Computed values

Task: estimate the BEEF-vdW result for Ta5W3N6 (C2/m).
Answer: volume 12 Å³ per atom

Task: estimate the HSE06 result for V5TaC4 (P4/m, No. 83).
Answer: calculated band gap 0.0 eV

Task: estimate the r2SCAN+SOC result for ZrRuSi (Pnma) (-2.4% uniaxial strain along [001]).
Answer: calculated band gap 0.0 eV
In experiments on unstrained ZrRuSi (Fe2P type, P-62m), the band gap is 0 eV (a metal, no gap).

Q: What does PBEsol give for In4NaI5 (R-3m, No. 166) (+1.2% (0001) biaxial strain)?
A: The energy relative to the unstrained cell is 0.493 meV/atom and the mean in-plane stress, positive in tension is 0.171 GPa.

Task: estimate the LAK result for Ti6C5O (C2/m, No. 12) (remark: doubtful: it includes the strain energy of another functional's geometry).
Answer: formation energy -1.3 eV per atom

Q: What does PET-OMat-S (machine-learned potential) give for ZnNa2Br4 (Cmmm, No. 65)?
A: The lowest optical phonon at the zone centre (negative if imaginary) is 28.53 cm⁻¹.

Q: What does HSE06 give for AlKFr2Cl6 (Fm-3m, No. 225)?
A: The formation energy is -1.9 eV per atom.

Q: What does PET-OMAD-S (machine-learned potential) give for BiNaS2 (R3m, No. 160) (ordered R3m structure with 55% unlike-atom pairs)?
A: The energy relative to the R3m order with 40% unlike pairs is 24.05 meV/atom.

Task: estimate the mBEEF result for LaMnSbO6 (P312) (+1% biaxial strain in the (0001) plane).
Answer: largest spin moment on one atom 2.816 μB

Q: What does r2SCAN give for Ti6O (P-31m) (+2% uniaxial strain along [0001])?
A: The density of states within about 0.2 eV of the Fermi level is 0.729 states/eV per atom, the energy relative to the unstrained cell is 4.830 meV/atom and the uniaxial stress, positive in tension is 4.815 GPa.

Task: estimate the r2SCAN result for Mn4ZnGaC2 (P-6m2).
Answer: lattice constant a 2.875 Å, lattice constant c 12.67 Å, density 6.940 g/cm³ and mean distance to the nearest neighbour 2.150 Å

Q: What does WC give for TlCaNaSi (F-43m, No. 216) (remark: doubtful: the gap is so narrow that the bands may be crossed or inverted)?
A: The calculated smallest direct gap is 0.220 eV.

Q: What does rVV10 give for Ge2H12B2N2 (P21/c, No. 14) (external pressure of 4 GPa)?
A: The electron effective mass is 0.56 electron masses.

Q: What does mBEEF give for NiPtFeSi3 (Pmm2, No. 25)?
A: The density of states within about 0.2 eV of the Fermi level is 0.585 states/eV per atom.

Q: What does PET-MAD-S 1.6 (machine-learned potential) give for AlIn2PN4 (Pm, No. 6)?
A: The volume is 14 Å³ per atom.

Task: estimate the LDA result for Zn2SnPbSe4 (R3m, No. 160).
Answer: formation energy -0.4 eV per atom

Q: What does PBEsol give for AlRuCrHf (F-43m, No. 216)?
A: The formation energy is -0.4 eV per atom.

Q: What does PBEsol give for TiInNaF6 (P312, No. 149)?
A: The shear modulus (Hill average) is 8.18 GPa, the Young's modulus (Hill average) is 22.16 GPa, the elastic constant C11 is 45.40 GPa, the elastic constant C12 is 30.81 GPa and the elastic constant C13 is 17.72 GPa.

Q: What does HSE06 give for SnAg2MgS4 (I-42m, No. 121)?
A: The calculated band gap is 1.7 eV.

Task: estimate the HSE06+D3 result for N2O (Pnma, No. 62) (external pressure of 6 GPa).
Answer: calculated band gap 7.3 eV

Task: estimate the LDA result for HgGaCl4 (P-1) (at 2 GPa).
Answer: calculated band gap 2.6 eV

Q: What does rVV10 give for Pt5Se6Te4 (P-3m1) (remark: without LO-TO splitting)?
A: The highest zone-center phonon is 195 cm⁻¹.

Task: estimate the r2SCAN result for ScPt2Cd (Fm-3m) (remark: doubtful: the cell is unstable against strain in DFT).
Answer: elastic constant C11 130.7 GPa, elastic constant C12 162.9 GPa and elastic constant C44 74.12 GPa

Task: estimate the r2SCAN result for L10 AlTi.
Answer: calculated band gap 0.0 eV
In experiments on AlTi (phase not stated), the band gap is 0 eV (metallic, no gap).

Q: What does r2SCAN-L give for L12 Pd3V ((001) biaxial strain, ε_∥ = +1%, ε_⊥ = 0)?
A: The magnetic moment is 0.4 μB per atom.

Q: What does r2SCAN+rVV10 give for Sn3MoS6Se2 (Pm, No. 6) (remark: doubtful: the average over energy may be far from the value at the Fermi level itself, and can even change the other way)?
A: The density of states within about 0.4 eV of the Fermi level is 0.229 states/eV per atom.

Task: estimate the rVV10 result for FeOCl (P2/c, No. 13) (same cell size and shape as FeOBr) (remark: doubtful: the gap is so narrow that the bands may be inverted).
Answer: electron effective mass 3.30 electron masses

Task: estimate the HSE06 result for MgB4 (Pnma, No. 62).
Answer: calculated band gap 0.7 eV

Q: What does PBEsol give for CuAgS (Cmcm, No. 63) (-1% (001) biaxial strain)?
A: The volume is 17 Å³ per atom.
In the lab, unstrained CuAgS (Cmcm) shows a volume of 18.00 Å³/atom (diffraction).

Q: What does r2SCAN+D3(BJ) give for CBr3F (Pnma, No. 62) (external pressure of 3 GPa)?
A: The lattice constant a is 7.815 Å, the lattice constant b is 9.171 Å, the lattice constant c is 6.074 Å, the density is 4.131 g/cm³, the mean distance to the nearest neighbour is 1.693 Å and the shortest distance from F to its first shell of neighbours is 1.340 Å.
As measured, CBr3F (Pnma) has a = 8.493, b = 9.644, c = 6.227 Å (1.5 K, powder neutron diffraction, on the paper's own axes).

Task: estimate the PBEsol result for Ru2SrSiP (I4mm, No. 107).
Answer: volume 17 Å³ per atom

Task: estimate the WC result for RhCo3Pt2 (Pmm2, No. 25).
Answer: magnetic moment 1.1 μB per atom